formula  symmetry  system  theory  remark  result  lab value
InMg4Zn3  P4/mmm  -  DFT (LDA)  -  density of states within about 0.2 eV of the Fermi level 0.337 states/eV per atom  -
LiLuPdSn  F-43m  on the lattice of LiLuNiSn  DFT-PBEsol  without LO-TO splitting  top optical phonon 394 cm-1  -
AgCuCdSnTe4  I-4  -  DFT-HSE06  -  calculated band gap 0.58 eV  -
Mo2RuIr5Al4  I4/mmm  +0.8% uniaxial strain along [100]  DFT-r2SCAN  -  lowest optical phonon at the zone centre (negative if imaginary) 99.81 cm⁻¹  -
Ga5RhZr3  P-62m  -  rev-vdW-DF2  -  energy of formation -0.68 eV/atom  -
Mo3SnS7Te  P3m1  +1% uniaxial strain along [1-100]  r²SCAN+D3(BJ)  -  volume 19.9 Å³/atom  -
GaInTe2  P4/mmm  -  DFT-r2SCAN  -  calculated band gap 0.00 eV  -
K2NiF4-type O4Sr2Ti  -  +1% biaxial strain in the (110) plane  DFT-HSE06  -  calculated smallest direct gap 3.719 eV; energy relative to the unstrained cell 2.072 meV/atom; mean in-plane stress, positive in tension 2.710 GPa  -
O6SiSrTe  P-6c2  -  DFT (LDA)  -  mean electron mass 0.52 m_e  -
Ag3AuLa2  Pmm2  at 3 GPa  DFT-PBEsol  -  density of states within about 0.2 eV of the Fermi level 0.878 states/eV per atom  -
C4HfMoSi2  P3m1  -  DFT-r2SCAN  -  volume 12.3 Å³/atom  -
BaO6Sr5  C2/m  -  DFT-r2SCAN  -  mean distance from the Ba site to its 6 nearest neighbours 2.692 Å  -
HRbS  P2_1/m  -1.5% biaxial strain in the (010) plane  RS-DDH  -  calculated band gap 5.85 eV  -
Hf3Sn2Ti  Fmm2  on the lattice of Hf3TiGe2  DFT-r2SCAN  doubtful  density of states within about 0.2 eV of the Fermi level 0.264 states/eV per atom  -
monoclinic HfO2  P21/c  +3% shear strain between [100] and [010]  HISS+SOC  -  calculated band gap 6.52 eV  unstrained HfO2 (monoclinic, P21/c): band gap = 5.8 eV
Ta2RuN  P-6m2  -  r²SCAN+rVV10  -  volume 13.4 Å³/atom  -
SrSi2-type BaSi2  -  +2% biaxial strain in the (111) plane  DFT-HSE06  -  lattice constant a 6.790 Å; density 4.108 g/cm³; mean distance to the nearest neighbour 2.769 Å; shortest distance from Si to its first shell of neighbours 2.449 Å; longest distance from Si to its first shell of neighbours 2.489 Å; strain normal to the (111) plane -0.757 %  unstrained BaSi2 (P4332): a = 6.715 Å; unstrained BaSi2 (orthorhombic BaSi2 type, Pnma): density = 3.54 g/cm³
CaGe2Ru2  I4/mmm  -  HISS  -  volume 17.8 Å³/atom  -
AsPRu4Si2Sr2  Amm2  -  DFT-HSE06  -  density of states within about 0.4 eV of the Fermi level 0.338 states/eV per atom; shear modulus (Hill average) 74.43 GPa; Young's modulus (Hill average) 173.2 GPa; highest zone-centre vibration of the computed cell 416.9 cm⁻¹; energy of mixing from SrRu2SiP and SrRu2SiAs in the I4mm structure -1.431 meV/atom; Poisson's ratio (Hill average) 0.163  -
Ir2NiTa  P4/mmm  -  DFT-r2SCAN  -  energy of formation -0.57 eV/atom  -
Ni2Ti3W  P4/mmm  -  MACE-MPA-0 (machine-learned potential)  without LO-TO splitting  top optical phonon 261 cm-1  -
ReRh2  Cmcm  at 2.5 GPa  DFT-r2SCAN  -  longest distance from Rh to its first shell of neighbours 2.758 Å; change in volume -0.735 %  -
Ga4Hf5Mo2Ti  Cm  -  vdW-DF2  doubtful: it includes the strain energy of another functional's geometry  energy of formation -0.21 eV/atom  -
Co3GaSc2  R-3m  +1% uniaxial strain along [1-100], other dimensions held  PET-OMat-S (machine-learned potential)  -  energy relative to the unstrained cell 0.887 meV/atom; uniaxial stress, positive in tension 1.984 GPa  -